Simulation summary

crystal  symmetry  system  lab value  theory  remark  result
Ge2N2O(0 1 0) slab  Cmc2_1, No. 36  5.8-Å-thick slab  -  DFT (PBE)  -  specific surface energy 1.44 J m⁻²
TiCu2  -  (001) film, about 9 Å thick (on the ordered crystal's own axes), with Ru for the outermost Cu  -  optB88-vdW  -  electronic density of states near the Fermi level (within about 0.2 eV) 0.838 states/eV per atom
W3MoSe6Te2  Pmm2  P substituting for Se (site 3 of 3), 1 in 12  -  PBE+D3(BJ)  doubtful  net spin magnetization integrated over the cell 0.241 μB; largest atomic spin magnetic moment 0.043 μB
TiNbSi2(0 1 0) slab  Immm, No. 71  4.5-Å-thick slab  -  PET-OMat-S (machine-learned potential)  -  specific surface energy 1.08 J m⁻²
ZnGeN2(0 1 0) slab  P2_1/c, No. 14  9.6-Å-thick slab  -  DFT (PBEsol)  -  specific surface energy 1.41 J m⁻²
TaNbC  P3m1, No. 156  -  -  DFT (PBEsol)  -  average volume per atom 13.7 Å3/atom
InAl3N4  Cm  neutral Al vacancy (site 2 of 3), 32-atom cell  -  DFT (PBE)  doubtful: the moment doesn't fit the electron count, so bands are partly filled on this k-mesh  net spin magnetization integrated over the cell 2.812 μB; largest atomic spin magnetic moment 0.650 μB
W2Mo(10-10) slab  P-3m1, No. 164  7.7-Å-thick slab  -  DFT-LDA  -  electronic density of states near the Fermi level (within about 0.2 eV) 0.885 states/eV per atom
1T-HfS2  -  -1% biaxial strain in the (0001) plane  unstrained HfS2 (P-3m1): a = 3.635, c = 5.856 Å  PBE+D3(BJ)  -  unit-cell parameter a 3.569 Å; unit cell dimension c 5.768 Å
hexagonal close-packed Ru  -  neutral monovacancy, 36-atom cell, μ_i = μ_i(pure element)  -  GFN1-xTB (tight binding)  -  formation energy E_f 0.79 eV
V2N3  P-3m1  Ni substituting for V, 1 in 14  -  DFT (PBEsol)  -  electronic density of states near the Fermi level (within about 0.4 eV) 0.438 states/eV per atom
3R-WS2  R3m  sheet, 1 layer  WS2 (R3m): ionisation energy 5.74 eV (film, 1 layer)  r2SCAN+rVV10  -  ionization energy 5.91 eV
TaMoTe4  -  freestanding sheet  -  WC  -  formation energy from the elements -0.19 eV/atom
YScN2  C2/m  -  -  PET-MAD-S 1.6 (machine-learned potential)  -  isotropic shear modulus μ (Hill approximation) 133.5 GPa; VRH Young's modulus 313.0 GPa
Ta4CN  P2_1/m, No. 11  -  -  DFT (r2SCAN)  -  ρ 15.28 g/cm³; average nearest-neighbour interatomic distance 2.175 Å; unit-cell parameter a 4.899 Å; lattice parameter b 3.099 Å; unit cell dimension c 10.74 Å; angle β between the conventional lattice vectors a and c 90.08 degrees
GeTiO3  -  antimony on the germanium site in a sheet, 16.7% Sb-doped  -  DFT (PBEsol)  doubtful  electron affinity 3.60 eV
Te5Se3  I4/mmm, No. 139  -  -  DFT (PBEsol)  -  electronic density of states near the Fermi level (within about 0.4 eV) 0.586 states/eV per atom
Nb4CoSi(1 0 1) slab  P4/mcc, No. 124  5.8-Å-thick slab  -  DFT (r2SCAN)  doubtful: it includes the strain energy of another functional's geometry  specific surface energy 2.55 J m⁻²
Ag(1 1 1) slab  Fm-3m, No. 225  7.0-Å-thick slab  work function 4.6 eV (fcc, (111) face, 300 K, UPS secondary electron cutoff)  DFT (PBE)  -  E_vac − E_F 4.46 eV
SrCd  Pm-3m, No. 221  zirconium on the strontium site, 3.7% Zr-doped  -  DFT (r2SCAN)  -  electronic density of states near the Fermi level (within about 0.4 eV) 0.693 states/eV per atom
B2 CsI(1 1 0) slab  -  12.7-Å-thick slab  bulk CsI (Pm-3m): band gap 6.2 eV  hybrid DFT (HSE06)  -  calculated energy band gap 4.42 eV
ordered PbS0.8Se0.2(1 1 0) slab  I4/mmm, No. 139  5.9-Å-thick slab  -  DFT-LDA  -  average nearest-neighbour interatomic distance 2.695 Å; geometric slab thickness excluding atomic radii 2.914 Å; shortest interatomic contact 2.665 Å
Pd6AlBBi  P-6, No. 174  neutral boron self-interstitial, 27-atom cell, μ_i = μ_i(pure element)  -  DFT (PBEsol)  -  formation energy E_f 0.45 eV
zinc-blende BN(1 1 0) slab  -  7.7-Å-thick slab  -  DFT (PBEsol)  -  ionization energy 6.62 eV
Ni2MgSn(1 1 0) slab  Fm-3m, No. 225  10.8-Å-thick slab  -  DFT (PBEsol)  -  calculated energy band gap 0.00 eV
Mg3ZnN  R-3m, No. 166  neutral nitrogen vacancy, 40-atom cell, μ_i = μ_i(pure element)  -  DFT (PBE)  doubtful  formation energy E_f 1.17 eV
SnCuO2  P4mm, No. 99  freestanding sheet, 3-layer  -  PBE+D3(BJ)  -  cleavage energy 0.44 J m⁻²
HfTaB2  P4/mmm, No. 123  chlorine on the boron site (next to 4 Hf and 2 Ta), site fraction 1/16  -  TPSS  -  electronic density of states near the Fermi level (within about 0.4 eV) 0.285 states/eV per atom
rock-salt MnO  Fm-3m, No. 225  -  ordered moment 5 μB (for Mn, neutron diffraction)  DFT (PBEsol)  not the ground state  electronic density of states near the Fermi level (within about 0.2 eV) 0.524 states/eV per atom; ⟨v_F⟩ 4.392 10⁵ m/s; degree of spin polarisation around E_F 30.02 %; largest atomic spin magnetic moment 4.130 μB
Mg2ZnCd3O6  Cm  -  -  DFT (PBE)  -  formation energy from the elements -1.61 eV/atom
2H-AuAlO2(11-20) slab  -  4.4-Å-thick slab  -  AM05  -  ionization energy 5.10 eV
HfSnO4  -  slab model of the (010) surface, t_film ≈ 7 Å, surface ∥ parent {100}_tet, S replacing the outermost O  -  optB88-vdW  -  ionization energy 6.97 eV